Simulation summary

According to DFT (r2SCAN), a (01-11) slab of trigonal Ti3NbIn2N2 [P3m1, no. 156] has a surface energy γ of 1.62 J/m^2.
According to hybrid DFT (HSE06), rhombohedral SrHf(BO3)2 [R-3, no. 148] has a net magnetic moment μ of 0.00 μB per atom.
At the DFT (r2SCAN) level, triclinic Ca5Ge3O11 [P-1, no. 2] shows a formation energy from the elements of -2.72 eV per atom.
In the lab, Nb5Ga13 (Cmmm) shows a volume of 15.99 Å³/atom (diffraction). At the DFT (r2SCAN) level, orthorhombic Nb5Ga13 [Cmmm, no. 65] shows a volume per atom of 15.9 Å3/atom.
According to HSE06 with spin-orbit coupling, Bi3InS6 [R3m] has a calculated Eg of 0.81 eV.
According to DFT-PBEsol, a (100) slab of domeykite (copper(I) arsenide) has an electron work function of 4.82 eV.
According to the RPA on formation and cohesion (on r2SCAN's orbitals), orthorhombic TaBe [Cmcm, no. 63] has an E_f (RPA) of -0.19 eV per atom and a cohesive energy in the random-phase approximation of 5.82 eV per atom.
According to DFT (r2SCAN), a (10-11) slab of rhombohedral La3Ir2 [R-3, no. 148] has an electron work function of 2.78 eV.